{"formula": "molybdenum rhenium oxide MoRe3O8", "sg": "P2", "xc": "r²SCAN", "remark": "the magnetic order is undecided", "net magnetic moment [μB/atom]": 0.04}
{"formula": "Lu2HfZrAuTl3 (110) surface", "sg": "P4mm", "xc": "r²SCAN", "work function [eV]": 3.63}
{"formula": "Ta3BC2", "sg": "Cmcm", "xc": "r²SCAN", "formation energy [eV/atom]": -0.75}
{"formula": "2H-silver aluminate", "xc": "r²SCAN", "lattice thermal conductivity in its best direction at 300 K by the Boltzmann equation in r2SCAN [W/(m K)]": 44.63}
{"formula": "potassium copper oxide K4Cu2O3", "sg": "P-1", "case": "temperature: 300", "xc": "r²SCAN+U", "lattice thermal conductivity in its best direction at 300 K by the Boltzmann equation in r2SCAN+U [W/(m K)]": 1.28, "mean lattice thermal conductivity with one isotope of each element at 300 K by the Boltzmann equation in r2SCAN+U [W/(m K)]": 0.93, "share of the heat-carrying phonons' scattering that is by four-phonon collisions at 300 K by the Boltzmann equation in r2SCAN+U [%]": 15.2, "free path beyond which half of the heat is carried at 300 K by the Boltzmann equation in r2SCAN+U [nm]": 9.9, "lattice thermal conductivity along a at 300 K by the Boltzmann equation in r2SCAN+U [W/(m K)]": 1.24, "lattice thermal conductivity along b at 300 K by the Boltzmann equation in r2SCAN+U [W/(m K)]": 0.79}
{"formula": "Y15Bi4Mg5AsSe15", "sg": "P4/mmm", "xc": "r²SCAN+rVV10", "resistivity times mean free path [10⁻¹⁶ Ω m²]": 22.5, "resistivity times mean free path, along the best axis [10⁻¹⁶ Ω m²]": 18.0, "resistivity times mean free path, along the worst axis [10⁻¹⁶ Ω m²]": 44.6, "spin polarisation of the current, negative for the minority spin [%]": 0.00}
{"formula": "NiSb2", "sg": "Pnnm", "xc": "r²SCAN", "shear modulus [GPa]": 49, "Young's modulus [GPa]": 126}
{"formula": "hexagonal BaTiO3", "sg": "P63/mmc", "xc": "r²SCAN", "volume [Å³/atom]": 13.2, "measured": "volume = 13.21 Å³/atom (296 K, diffraction)"}
{"formula": "MgSb2S4", "sg": "Pnma", "xc": "r²SCAN+rVV10", "bulk modulus [GPa]": 37}
{"formula": "zinc palladium oxide ZnPd3O7", "sg": "R-3", "case": "temperature: 300", "xc": "Boltzmann equation in r²SCAN", "mean lattice thermal conductivity at 300 K by the Boltzmann equation in r2SCAN [W/(m K)]": 37.20, "lattice thermal conductivity in r2SCAN at 300 K in the worst direction [W/(m K)]": 8.08, "ratio of the lattice thermal conductivity in r2SCAN at 300 K in the best direction to that in the worst": 6.4, "mean width of the phonons, as a share of their frequency, in r2SCAN at 300 K [%]": 0.6, "share of the lattice thermal conductivity that is tunnelling between modes at 300 K by the Boltzmann equation in r2SCAN [%]": 1.00}
{"formula": "calcium copper oxide CaCu2O4", "sg": "I41/a", "xc": "r²SCAN", "shear modulus [GPa]": 60, "Young's modulus [GPa]": 156}
{"formula": "magnesium hafnium nitride Mg4HfN4", "sg": "P-1", "xc": "r²SCAN, without spin-orbit coupling, over all directions", "mean electron effective mass [m_e]": 0.35}